an adlayer of CH3O on Rh(211) (1.07 nm² cell) was studied in rev-vdW-DF2 (remark: the surface itself rearranges), where its work function Φ at 10.3 nm⁻² equals 3.75 eV and its mean atoms-in-molecules (Bader) net charge per adsorbate at 10.3 per square nanometre equals -0.43 e.

Within optB88-vdW//rev-vdW-DF2, OH/Mo(110) with 1.7 preadsorbed C6H5C2H5 per nm² (1.75 nm² cell, PhEt: ethylbenzene) (remark: the same calculation in rev-vdW-DF2 missed its lab check on clean surfaces; the search may have missed a lower arrangement of the layer; the clean surface's cell may differ in width) is found to have a ΔΔE_ads vs. clean surface (positive = weaker binding) of 0.17 eV.

Within ωB97M-V//ωB97X-D3(BJ), gaseous O3 (name: ozone) is found to have an O 2p character of the excess-electron orbital in the relaxed anion of 99 % and a r.m.s. radius of the attached electron's orbital in the geometry-optimised anion of 1.1 Å.

LiRhSn4 (I4/mcm) was studied in r²SCAN, where its unit cell dimension a equals 6.636 Å and its unit cell dimension c equals 11.413 Å. Experimentally, LiRhSn4 (I4/mcm) has a = 6.587, c = 11.364 Å (diffraction).

A Gd dopant on a Hf site (GdHf) in monoclinic HfO2 (P2_1/c) was studied in r²SCAN with HSE06 band edges + a polaron self-interaction correction (remark: a charge may not be stable; this method missed its lab check on levels), where its ZPL of the conduction-band-to-defect transition (initial charge state 0) equals 4.95 eV, its d_FC (electron capture, initial charge state 0) equals 1.03 eV, its mean phonon energy of the q → q − 1 electron-capture transition with q = 0 equals 49 meV, its lower bound on the Huang–Rhys factor S for electron capture in charge state 0 equals 21.1, its classical energy barrier to non-radiative electron capture by the defect in charge state 0 equals 3.74 eV and its 300 K emission peak width (FWHM) for capture of a CBM electron by the 0 charge state equals 0.61 eV.

Within rev-vdW-DF2//r²SCAN+rVV10, the reaction Hf(CH3)2* + F* + Al(CH3)3(g) → Hf(CH3)3* + AlF(CH3)2(g) at a top Hf atom (originally bonded to 6 F) on HfF4(100) (1.52 nm² cell) (remark: not checked against measurements) is found to have a reaction energy ΔE for taking up the ligand of 0.96 eV.

RhCp(CO)2 adsorbed on Al/Rh-terminated RhAl(110) was studied in detailed balance with unit sticking on rev-vdW-DF2 (remark: this method missed its lab check on binding energies), where its log10 k_des(200 °C) in s⁻¹ equals -9.0, its log10 k_des(300 °C) in s⁻¹ equals -4.2 and its log10 k_des(400 °C) in s⁻¹ equals -0.9.

one Cs atom on a suspended graphene membrane with a four-atom pore made by removing one C and the three atoms bonded to it was studied in HSE06+rVV10 on r²SCAN+rVV10 geometries (remark: not checked against measurements), where its energy barrier for passing through the monolayer from the landing site equals 6.75 eV.

Within PBEsol, Y-substituted wurtzite AlN (33.3% cation-site substitution) ((0001) epitaxial film, +2% biaxial strain, alloy modeled by one Al32Y16N48 SQS) (remark: not checked against measurements) is found to have an a-axis length of 3.417 Å and a c-axis length of 5.033 Å.

A H dopant on an O site (HO) in HfZrO4 (P2_1) (ordered alloy, lattice site 2a, coordination shell Zr ×2, Hf ×1, O ×1 at avg. 2.21 Å) was studied in HSE06 (remark: the carriers may be the host's own; a further charge may be stable; this method missed its lab check), where its highest stable defect charge state equals 1 e and its q_min (lowest stable charge state) equals -1 e.

Within optB88-vdW//rev-vdW-DF2, CH3CH2I* → C2H5* + I* on Ni(111) (remark: not checked against measurements) is found to have a surface reaction energy ΔE, each adsorbate in its own cell of -1.04 eV.

In-substituted wurtzite AlN (16.7% cation-site substitution) ((0001) film, -3% biaxial strain, Al40In8N48 SQS cell, homogeneous polarization switching via the h-BN-like structure) was studied in PBEsol (remark: not checked against measurements), where its switching barrier E_b equals 690.0 meV per formula unit, its relative energy of the reversed state (initial state = 0, dopants not redistributed) equals 0.3 meV per formula unit and its c-axis spontaneous polarization, half the polarization change on switching equals 144.5 μC cm⁻².